Calculated properties

rhombohedral bismuth chromite [R32], ε_[0001] = -3%, uniaxial by r2SCAN -> net magnetic moment 0.60 μB/atom; vs measured: unstrained BiCrO3 (C2/c): saturation moment per atom 0.01 μB (in a saturating field, approximate weak net moment of antiferromagnet, below 120 K)
orthorhombic MoO<sub>6</sub>W [Amm2], P = 3 GPa by PBEsol -> mean electron effective mass 0.43 m_e
cubic B<sub>6</sub>Fe<sub>20</sub>Sc<sub>3</sub> [Fm-3m] by PBE -> volume 10.8 Å³/atom
monoclinic Hf<sub>2</sub>S<sub>2</sub>Se<sub>4</sub>V [C2/m] by r2SCAN (remark: doubtful: a missing or small moment may come from starting with too little spin, or none) -> density of states within about 0.2 eV of the Fermi level 0.531 states/eV per atom
fct iron platinum by MACE-MPA-0 (machine-learned potential) -> bulk modulus 208 GPa; vs measured: FePt (L1_0 tetragonal, P4/mmm): bulk modulus 231 GPa (300 K, high-pressure synchrotron powder XRD)
YPdIn [F-43m] by PET-MAD-S 1.6 (machine-learned potential) -> volume 24.5 Å³/atom
WSSe [Cm], +1.5% uniaxial strain along [010] by vdW-DF-cx -> volume 19.3 Å³/atom
monoclinic selenium [C2/m], P = 2 GPa by PBE -> mean Fermi velocity 5.746 10⁵ m/s
Hf3CN2 [P2/m] by SCAN -> density of states within about 0.4 eV of the Fermi level 0.242 states/eV per atom
hexagonal ErNb [P-6m2] by r²SCAN+D3(BJ) (remark: doubtful: it includes the strain energy of another functional's geometry) -> formation energy 0.63 eV/atom
orthorhombic MoW [Cmmm] by AM05 (remark: doubtful: it includes the strain energy of another functional's geometry) -> energy relative to the P21/m structure -0.66 meV/atom
cubic titanium hydride [Fm-3m], with the lattice vectors of ZrH<sub>2</sub> by PET-OMat-S (machine-learned potential) -> shear modulus (Hill average) 18.89 GPa, Young's modulus (Hill average) 49.99 GPa, elastic constant C11 79.69 GPa, elastic constant C12 30.80 GPa, elastic constant C44 15.89 GPa, Poisson's ratio (Hill average) 0.323
TiSe2O6 [P21/c], +0.8% biaxial strain in the (001) plane by PBEsol -> lattice constant a 4.804 Å, lattice constant b 8.425 Å, lattice constant c 6.780 Å, density 3.927 g/cm³, mean distance to the nearest neighbour 1.740 Å, shortest distance from O to its first shell of neighbours 1.710 Å; vs measured: TiSe2O6 (P21/c): a = 4.741, b = 8.255, c = 6.755 Å (crystal structure determination, on the paper's own axes)
RhNiCu [I4mm], -1% biaxial strain in the (001) plane by LDA -> net magnetic moment 0.21 μB/atom
trigonal S<sub>6</sub>Sr<sub>2</sub>TiZr [P-3m1] by SevenNet-0 (machine-learned potential) -> volume 24.3 Å³/atom
tetragonal HfO<sub>8</sub>Si<sub>2</sub>Zr [I-4m2], (001) plane strained biaxially by +1.6% by PET-MAD-S 1.6 (machine-learned potential) -> volume 11.1 Å³/atom
orthorhombic Mo<sub>3</sub>Te<sub>8</sub>W [Pmm2] by rev-vdW-DF2 -> volume 25.6 Å³/atom
zirconium ditelluride, two-dimensional crystal, +3% in-plane biaxial strain by PBE (remark: without LO-TO splitting) -> highest zone-center phonon frequency 199 cm-1
tetragonal CuKMoN<sub>2</sub> [P-4m2] by PBE -> volume 16.7 Å³/atom
hexagonal silver oxide [P-3m1], (0001) plane strained biaxially by +4.5% by PET-MAD-S 1.6 (machine-learned potential) -> energy relative to the unstrained cell 12.90 meV/atom, mean in-plane stress, positive in tension 2.928 GPa
orthorhombic MoNb [Cmmm], (001) plane strained biaxially by -2% by MACE-MPA-0 (machine-learned potential) -> energy relative to the unstrained cell 14.64 meV/atom, mean in-plane stress, positive in tension -7.248 GPa
TiTa [P3m1], at 3 GPa by PET-OMat-S (machine-learned potential) -> volume 17.7 Å³/atom
cubic calcium titanate [Pm-3m], with the lattice vectors of SrTiO<sub>3</sub> by PBE -> mean distance to the nearest neighbour 2.134 Å, mean distance from the Ca site to its 12 nearest neighbours 2.787 Å
rhombohedral C<sub>6</sub>Nb<sub>5</sub>V [R32], P = 3 GPa by r2SCAN -> density of states within about 0.4 eV of the Fermi level 0.723 states/eV per atom